RPA@r²SCAN run on CoRhSi4 (P4/mmm) (remark: doubtful: the cell and its end members may not have kept one structure) finished: CoSi2–RhSi2 mixing energy (Fm-3m endmembers as reference) = -8.015 meV/atom
GFN1-xTB (tight binding) run on zinc-blende SiGe (F-43m), +1.5% biaxial strain in (111), no Poisson relaxation finished: computed band-gap energy = 0.35 eV [experiment: Si0.5Ge0.5 (alloy, amorphous): optical gap 1.43 eV (film, hydrogenated a-Si,Ge:H, about 50 at.% Ge, magnetron sputtered, Tauc plot)]
BEEF-vdW run on Ge2SSe2Te (P3m1) finished: volume = 25.3 Å^3/atom
CHGNet 0.3.0 (machine-learned potential) run on KSmSe2 (R-3m), under 0.5 GPa pressure finished: volume = 30.4 Å^3/atom
r²SCAN+D3(BJ) run on Nb2SiGeSe2 (P-4m2) finished: computed band-gap energy = 0.00 eV
DFT-LDA run on lithium zirconium chloride (R-3) (remark: doubtful) finished: electron effective mass m* = 2.87 m0
HSE run on Zr4Cr (R-3m) finished: computed band-gap energy = 0.00 eV
GGA-PBEsol run on NbAu (Cmme) finished: volume = 17.1 Å^3/atom
HSE run on L10 IrMn (P4/mmm), +1.5% uniaxial strain along [001] finished: net spin moment = 0.00 μB/atom
HSE run on Fr2NbSeI5 (I4mm) finished: computed band-gap energy = 1.44 eV
r²SCAN+D3(BJ) run on mercury tungstate (C2/c) finished: static k value = 12.7
EAM (force field) run on C15 ZrCo2, uniaxially strained by +1.6% along [001] finished: volume = 13.9 Å^3/atom [experiment: unstrained ZrCo2 (Fd-3m): volume 13.89 Å³/atom (diffraction)]
mBEEF run on Ti6RuTe2 (P-62m) finished: density of states within about 0.2 eV of the Fermi energy = 0.917 states/eV per atom
MACE-MPA-0 (machine-learned potential) run on W2GaC (P63/mmc), under 6 GPa pressure (remark: without LO-TO splitting) finished: highest Γ-point phonon frequency = 427 cm^-1
GW (G0W0@PBEsol) run on ScIn2AlN4 (R3m), (0001) biaxial strain, ε = -1% finished: computed smallest direct gap = 2.541 eV
rev-vdW-DF2 run on Mg2Cd3S5 (R3m), under 2 GPa pressure finished: volume = 23.6 Å^3/atom
r²SCAN run on IrCu8 (I4/mmm) finished: ΔE_f = 0.04 eV/atom
SG4 run on NiRu2 (P-3m1) finished: C13 = 136.9 GPa, C33 = 554.0 GPa, C44 = 122.0 GPa, isotropically averaged Drude plasma energy = 7.390 eV, Drude ħω_p (ab-plane component) = 7.982 eV, Drude plasma energy ħω_p along the c axis = 6.035 eV
r²SCAN run on WMo3 (Cmmm) finished: computed band-gap energy = 0.00 eV
DD-r²SCANH run on Ga5As3Se3 (Pmm2), on the lattice of Ga5P3Se3 finished: computed smallest direct gap = 1.812 eV [experiment: unstrained Ga2.5As1.5Se1.5 (alloy, sphalerite, F-43m): band gap 1.6 eV (conductivity and Hall vs temperature)]
MS-B86bl run on In3P2As (P-3m1), uniaxially strained by -1% along [0001] finished: density of states within about 0.2 eV of the Fermi energy = 0.455 states/eV per atom
SCAN run on W2Re2TeSSe6 (Pm) (remark: doubtful: it includes the strain energy of another functional's geometry) finished: ΔE_f = -0.27 eV/atom
HISS+SOC run on Nb2Sn (Cmmm) finished: computed band-gap energy = 0.00 eV
TPSS run on VTi2Se4Te2 (C2/m) finished: net spin moment = 0.16 μB/atom